ZrHg3 (Pm-3m): calculated and measured properties

Lattice constant a: calculated: PBE 4.45 Å; r2SCAN 4.418 Å; PBEsol 4.37 Å | expt.: 4.365 Å (ordered Cu3Au type); 4.368 Å (L1_2); 4.365 Å (X-ray powder diffraction)